Calculations on a (101)-oriented surface of tetragonal MnSn2 (I4/mcm, no. 140) (thickness t = 6.2 Å) with LDA yield a density of states N(E) averaged over approximately EF ± 0.2 eV of 0.834 states/eV per atom, a spin polarization near the Fermi level of -28.91 % and a maximum spin magnetic moment on a single atom of 2.512 μ_B.
With vdW-DF2, we obtain for a (101)-oriented surface of tetragonal Ni2B (I4/mcm, no. 140) (thickness t = 8.0 Å) (remark: doubtful: it includes the strain energy of another functional's geometry) a surface energy σ of 1.59 J/m2.
Calculations on a (11-20)-oriented surface of rhombohedral ordered Cd0.2Zn0.8Se (R3m, no. 160) (thickness t = 6.1 Å) with SCAN yield an E_vac − E_CBM of 3.69 eV.
With PBE, we obtain for rhombohedral LiBiO3 (R-3, no. 148) (remark: doubtful) a hole effective mass (harmonic mean over directions) of 3.534 m₀.
Calculations on the (010) surface of Ta2O5 (Cmmm) (6.5 Å film) with BLYP yield an E_vac − E_CBM of 3.28 eV. When Ta2O5 (phase not stated) is measured, the electron affinity is 3.3 eV.
With SevenNet-l3i5 (machine-learned potential), we obtain for tetragonal MoNi (P4/mmm, no. 123) a formation energy from the elements of -0.02 eV per atom.
Calculations on Sb-site Pb in tetragonal Nb3Sb (P42/mmc, no. 131) (25% Pb-doped, under -2.4% (001) epitaxial strain) with LDA (remark: doubtful) yield a density of states N(E) averaged over approximately EF ± 0.4 eV of 0.654 states/eV per atom.
Calculations on a (010)-oriented surface of orthorhombic VNbS4 (Cmmm, no. 65) (thickness t = 12.4 Å) with vdW-DF-cx yield a density of states N(E) averaged over approximately EF ± 0.2 eV of 0.671 states/eV per atom.
With PBE+D3(BJ), we obtain for BaSrAlGa7 (Cm) (remark: doubtful: it includes the strain energy of another functional's geometry) a formation energy from the elements of -0.44 eV per atom.
With PBE0, we obtain for cubic InN (F-43m, no. 216) a calculated band gap of 1.20 eV. As measured, InN (F-43m) has a band gap of 0.61 eV (zincblende, direct).
With PBEsol, we obtain for the (11-20) surface of In4NAs3 (R3m) (4.1 Å film) an E_vac − E_CBM of 3.49 eV.
Calculations on a (0001)-oriented surface of hexagonal Mn3Sn (P63/mmc, no. 194) (thickness t = 6.5 Å) with LDA yield a density of states N(E) averaged over approximately EF ± 0.2 eV of 0.988 states/eV per atom, a spin polarization near the Fermi level of -59.02 % and a maximum spin magnetic moment on a single atom of 3.772 μ_B.
With PBEsol, we obtain for a neutral H interstitial in B27-TiB (supercell size: 32 atoms, chemical potential limit: B-rich) a formation energy E_f of -0.51 eV.
Calculations on a (110)-oriented surface of B1 BaSe (thickness t = 6.9 Å) with PBE yield a calculated band gap of 1.03 eV. In experiments on bulk BaSe (Fm-3m), the band gap is 3.58 eV.
Calculations on a (11-20)-oriented surface of L11 PtPd (thickness t = 9.8 Å) with r2SCAN yield a density of states N(E) averaged over approximately EF ± 0.2 eV of 1.821 states/eV per atom.
Calculations on argutite (GeO2) with rSCAN (remark: doubtful: it includes the strain energy of another functional's geometry) yield a formation energy from the elements of -1.87 eV per atom. Experiment gives it a formation enthalpy of -580.1 kJ/mol, or -2.004 eV/atom (298.15 K).